Computed values

Crystal  Space group  System  measured  Theory  Mean atomic volume [Å^3/atom]
TlAlO2  Fd-3m  -  TlAlO2 (R-3m): volume 14.90 Å³/atom (diffraction)  PET-MAD-S 1.6 (machine-learned potential)  16
trigonal Pb3S2Se  P-3m1  -  -  DFT-PBEsol  27
cubic TaWCo6  Fm-3m  -  -  revTPSS  11
monoclinic NbSiCSn  Cm  at 0.5 GPa  -  PET-OMAD-S (machine-learned potential)  16
Ce2S2Te  P-3m1  -  -  DFT (r2SCAN)  29
hexagonal TaNb4N5  P-6m2  +2% uniaxial strain along [11-20]  -  DFT (r2SCAN)  11
cubic Hf3GeO8  P-43m  -  -  SevenNet-l3i5 (machine-learned potential)  11
trigonal TaSiC2  P3m1  -  -  DFT-PBEsol  12
rhombohedral B2NP  R3m  +0.75% biaxial strain in the (0001) plane  -  GFN1-xTB (tight binding)  9
trigonal Hf2Se3Te  P-3m1  -  -  PBE+D3(BJ)  25
CsCl-type cesium bromide  Pm-3m  -  -  SevenNet-0 (machine-learned potential)  42
hexagonal Nb2SSe3  P-6m2  -  -  GFN1-xTB (tight binding)  17